Simulation summary

conichalcite AsCaCuHO<sub>5</sub> by r2SCAN (remark: without LO-TO splitting) -> highest-frequency Γ mode without LO–TO splitting 3295 cm-1
alpha-B<sub>2</sub>CaH<sub>8</sub> in Fddd, no. 70 by r2SCAN (remark: has imaginary modes; without LO-TO splitting) -> highest-frequency Γ mode without LO–TO splitting 2471 cm-1
Cs3Cu2Br5 in Pnma by r2SCAN+rVV10 (remark: without LO-TO splitting) -> highest-frequency Γ mode without LO–TO splitting 238 cm-1
C<sub>2</sub>Cs<sub>2</sub>Pt in P-3m1, no. 164 by r2SCAN (remark: without LO-TO splitting) -> highest-frequency Γ mode without LO–TO splitting 1842 cm-1; vs measured: highest zone-centre phonon 1835 cm⁻¹ (powder, Raman)
Y2Ag2Te3Se in Cm by r2SCAN+rVV10 (remark: without LO-TO splitting) -> highest-frequency Γ mode without LO–TO splitting 181 cm-1
Ag<sub>2</sub>B<sub>2</sub>HfO<sub>6</sub> in C2/m, no. 12 by r2SCAN (remark: has imaginary modes; without LO-TO splitting) -> highest-frequency Γ mode without LO–TO splitting 1285 cm-1
Al<sub>3</sub>Fe in P4<sub>2</sub>/mnm, no. 136 by r2SCAN (remark: without LO-TO splitting) -> highest-frequency Γ mode without LO–TO splitting 446 cm-1
Ge<sub>2</sub>N<sub>3</sub>Na in Cmc2<sub>1</sub>, no. 36 by r2SCAN (remark: without LO-TO splitting) -> highest-frequency Γ mode without LO–TO splitting 923 cm-1
BiNi2FeO6 in R3 by r2SCAN+U (remark: without LO-TO splitting) -> highest-frequency Γ mode without LO–TO splitting 610 cm-1
HfS2 in P63/mmc by r2SCAN+rVV10 (remark: has imaginary modes; without LO-TO splitting) -> highest-frequency Γ mode without LO–TO splitting 334 cm-1; vs measured: HfS2 (P-3m1): highest zone-centre phonon 338 cm⁻¹ (Raman at room temperature)
Mg3In2F8 in C2/m by r2SCAN+rVV10 (remark: without LO-TO splitting) -> highest-frequency Γ mode without LO–TO splitting 512 cm-1
Be<sub>2</sub>MgN<sub>2</sub> in P-3m1, no. 164 by r2SCAN (remark: without LO-TO splitting) -> highest-frequency Γ mode without LO–TO splitting 813 cm-1
AsBFH<sub>4</sub>NO<sub>4</sub> in Cc, no. 9 by r2SCAN+rVV10 (remark: without LO-TO splitting) -> highest-frequency Γ mode without LO–TO splitting 3496 cm-1
In3AlAs4 in P-43m by r2SCAN+rVV10 (remark: without LO-TO splitting) -> highest-frequency Γ mode without LO–TO splitting 334 cm-1
α-rhombohedral B by r2SCAN (remark: without LO-TO splitting) -> highest-frequency Γ mode without LO–TO splitting 1190 cm-1
epsilon-Fe<sub>2</sub>O<sub>3</sub> by r2SCAN+U (remark: without LO-TO splitting) -> highest-frequency Γ mode without LO–TO splitting 736 cm-1; vs measured: Fe2O3 (corundum-type alpha, R-3c): highest zone-centre phonon 614 cm⁻¹ (powder, Raman)
AgLaOS in P4bm, no. 100 by r2SCAN (remark: without LO-TO splitting) -> highest-frequency Γ mode without LO–TO splitting 544 cm-1
Cd<sub>2</sub>HgS<sub>2</sub>Se in Cmc2<sub>1</sub>, no. 36 by r2SCAN+rVV10 (remark: without LO-TO splitting) -> highest-frequency Γ mode without LO–TO splitting 289 cm-1
Cl<sub>6</sub>K<sub>2</sub>Pu in P-1, no. 2 by r2SCAN+rVV10 (remark: without LO-TO splitting) -> highest-frequency Γ mode without LO–TO splitting 303 cm-1
Al<sub>2</sub>As<sub>4</sub>Ca<sub>3</sub> in C2/c, no. 15 by r2SCAN (remark: without LO-TO splitting) -> highest-frequency Γ mode without LO–TO splitting 368 cm-1
BTON in P4/mmm, no. 123 by r2SCAN (remark: has imaginary modes; without LO-TO splitting) -> highest-frequency Γ mode without LO–TO splitting 523 cm-1
K<sub>2</sub>Ni(CO<sub>3</sub>)<sub>2</sub>·4H<sub>2</sub>O in P2<sub>1</sub>/c, no. 14 by r2SCAN+U+rVV10 (remark: without LO-TO splitting) -> highest-frequency Γ mode without LO–TO splitting 3423 cm-1
Ag2P3O9 in P63/mcm by r2SCAN (remark: has imaginary modes; without LO-TO splitting) -> highest-frequency Γ mode without LO–TO splitting 1163 cm-1
Ag2HgSnS4 in Pmn21 by r2SCAN+rVV10 (remark: without LO-TO splitting) -> highest-frequency Γ mode without LO–TO splitting 349 cm-1